HSE06 predicts that SnRh2Mn (space group I4/mmm, tetragonal) has an average volume per atom of 15.3 A^3/atom. As measured, SnRh2Mn (Fm-3m) has a volume of 15.27 Å³/atom (diffraction).
HSE06 predicts that In3Rh2 (space group P-3m1, trigonal) (at 4 gigapascals) has an average volume per atom of 18.5 A^3/atom.
HSE06 gives InTaO4 (space group F-43m) a formation energy per atom of -2.26 eV atom⁻¹.
PBEsol+DMFT predicts that RuPtP (space group F-43m) has a highest long-lived on-site d-electron moment in the paramagnetic (PM) phase of 0.057 μB, a highest instantaneous on-site magnetic moment of the d electrons of 1.459 μB and a ratio of the quasiparticle effective mass to the band mass of 1.107.
rVV10 gives CdZnN4F4 (space group C2/m, monoclinic) (remark: doubtful: the cell isn't fully relaxed) a formation energy per atom of -1.37 eV atom⁻¹.
mBEEF gives andalusite (Al2SiO5) (remark: doubtful: it includes the strain energy of another functional's geometry) a formation energy per atom of -3.26 eV atom⁻¹. In the lab, it shows a formation enthalpy of -617 kcal/mol (andalusite, 298 K).
r2SCAN+rVV10 gives TaHfS3Se (space group P3m1, trigonal) a calculated energy band gap of 0.00 eV.
PBEsol predicts that Al2GaSb3 (space group C222_1, orthorhombic) has a bulk modulus K of 53 GPa.
PBEsol gives Ga2Ag2SrBa (space group P-3m1, trigonal) an electronic DOS in a window of about ±0.2 eV centered on the Fermi energy of 0.863 states/eV per atom, a G_VRH of 12.83 GPa, a Young's modulus E in the Hill approximation of 34.93 GPa, an elastic modulus C11 of 73.94 GPa, an elastic modulus C12 of 42.79 GPa and an elastic modulus C13 of 34.29 GPa.
PBEsol gives PbNa2I4 (space group Cmmm, orthorhombic) ((001) in-plane biaxial strain of -1.2%) a calculated direct gap Eg,dir of 2.915 eV.
PBEsol predicts that InMn2AgTe4 (space group I-42m, tetragonal) has a largest local spin magnetic moment μ_spin of 4.093 μB.
r2SCAN predicts that IrNbTaTi (space group F-43m, cubic) has a lattice parameter a of 6.368 Å, a calculated density of 13.22 g/cm³ and an average nearest-neighbor distance of 2.758 Å.
rVV10 predicts that HfZrS3Se (space group Pm) has an average volume per atom of 23.7 A^3/atom.
r2SCAN+rVV10 gives antiperovskite PbSr3O (remark: doubtful: the gap is so narrow that the bands may be crossed or inverted) a calculated energy band gap of 0.02 eV.
MS-PBEl gives GaCu2 (space group P-3m1, trigonal) a formation energy per atom of -0.12 eV atom⁻¹.
r2SCAN+rVV10 predicts that TiPtS2Te2 (space group P3m1) has a net magnetic moment μ of 0.04 μ_B/atom.
r2SCAN gives SnSi5C6 (space group P3m1, trigonal) a lattice parameter a of 3.159 Å, a c lattice constant of 15.59 Å, a calculated density of 4.082 g/cm³, an average nearest-neighbor distance of 1.896 Å, a shortest Sn–neighbor distance in the first coordination shell of 2.048 Å and a first-shell Sn bond distance (max.) of 2.200 Å.
rVV10 gives 1T-Gd2CCl2 (space group P-3m1, trigonal) a lattice parameter a of 3.781 Å, a c lattice constant of 9.189 Å, a calculated density of 5.801 g/cm³ and an average nearest-neighbor distance of 2.672 Å. When Gd2CCl2 (P-3m1) is measured, a = 3.763, c = 9.459 Å (diffraction).
HSE06 predicts that Pb5Se3Te2 (space group R3m, rhombohedral) has a calculated energy band gap of 1.19 eV.
GFN1-xTB (tight binding) predicts that zinc-blende SiGe (space group F-43m) (+0.75% uniaxial strain along [110]) has a total energy per atom referenced to zero strain of 0.352 meV atom⁻¹ and a uniaxial tensile stress (negative in compression) of 0.771 GPa.
PBEsol+D3(BJ) predicts that GaInN2 (space group R-3m, rhombohedral) (+1.6% biaxial strain parallel to (10-10), zero out-of-plane strain) has a calculated energy band gap of 0.30 eV. Experimentally, In0.5Ga0.5N (alloy, wurtzite, P63mc) has a band gap of 1.75 eV (film, 295 K, optical absorption).
PBEsol gives Hg6CdS7 (space group R3m, rhombohedral) (remark: without LO-TO splitting) a top zone-centre optical mode of 287 cm^-1.
HSE06 predicts that ZnMgTe2 (space group Pmc2_1, orthorhombic) ((100) in-plane biaxial strain of -1.2%) has a calculated energy band gap of 2.54 eV.
HSE06 predicts that In3AuBa2 (space group Cm, monoclinic) ((001) in-plane biaxial strain of -1.5%) has an electronic DOS in a window of about ±0.2 eV centered on the Fermi energy of 0.562 states/eV per atom, a total energy per atom referenced to zero strain of 3.510 meV atom⁻¹ and a mean biaxial stress (tension positive) of -1.170 GPa.